DFT results

At the LDA level, hexagonal aluminum arsenide [P6₃/mmc, No. 194] shows an electronic density of states near the Fermi level (within about 0.2 eV) of 0.069 states/eV per atom.
According to PBEsol, Ca2Cu [Pnma] (+3.6% uniaxial strain along [100]) has an electronic density of states near the Fermi level (within about 0.4 eV) of 0.787 states/eV per atom and an elastic strain energy of 2.877 meV atom⁻¹.
According to PBE, orthorhombic Mn₂Fe₂PdNi₃ [Pmmm, No. 47] (uniaxial strain ∥ [010]: -0.75%) has a calculated energy band gap of 0.00 eV.
According to HSE06@PBE, hexagonal diamond silicon [P6₃/mmc, No. 194] has a calculated energy band gap of 1.01 eV. In experiments on it, the band gap is 1.2 eV (4-layer polytype, optical transmission).
According to PBE, orthorhombic AgCd₂InS₄ [Pmn2₁, No. 31] has an orientationally averaged effective hole mass (harmonic average) of 0.318 m0.
According to PBEsol, CuAu-ordered Al₀.₅In₀.₅As [P-4m2, No. 115] (uniaxial strain ∥ [110]: -0.8%) has a frequency of the lowest Γ-point optical mode (negative values denote imaginary frequencies) of 67.43 cm-1.
According to SevenNet-l3i5 (machine-learned potential), AuCu3-type YSn₃ [Pm-3m, No. 221] (remark: without LO-TO splitting) has a highest-frequency Γ mode without LO–TO splitting of 104 cm-1.
At the HSE06@PBE level, rhombohedral ordered WSe₀.₂₅S₁.₇₅ [R3m, No. 160] (under biaxial strain of +1% in the (0001) plane, other dimensions fixed) shows a calculated Eg^dir of 2.135 eV.
According to r2SCAN, CdZnSe2 [P3m1] (at 4 GPa) (remark: without LO-TO splitting) has a highest-frequency Γ mode without LO–TO splitting of 230 cm-1.
At the HSE06@PBE level, rhombohedral ZnCdGaAl₃O₈ [R3m, No. 160] (+0.75% isotropic strain within the (0001) plane) shows a calculated Eg^dir of 4.527 eV.
According to optB88-vdW, NiAs-type nickel(II) telluride [P6₃/mmc, No. 194] has a calculated energy band gap of 0.00 eV.
At the vdW-DF-cx level, tetragonal CrPO₅ [P4/n, No. 85] (at the lattice parameters of MoPO₅) shows a net spin moment of 0.14 μB per atom.
According to MACE-MPA-0 (machine-learned potential), Zn4TeO7 [F-43m] has a bulk modulus B of 116 GPa.
According to LDA, L10 NiFe (uniaxial strain ∥ [001]: +1%) has a mean atomic volume of 10.4 A^3/atom. In experiments on unstrained NiFe (P4/mmm), the volume is 11.49 Å³/atom (diffraction).
At the PBEsol level, hexagonal magnesium fluoride [P6₃/mmc, No. 194] shows an elastic stiffness coefficient c33 of 327.3 GPa and an elastic stiffness coefficient c44 of 21.52 GPa.
At the PBEsol level, triclinic In₅GaAs₂P₄ [P1, No. 1] (uniaxial strain ∥ [010]: -3%) shows an orientationally averaged effective hole mass (harmonic average) of 0.085 m0, an elastic strain energy of 6.363 meV atom⁻¹ and a uniaxial stress (tension positive) of -2.616 GPa.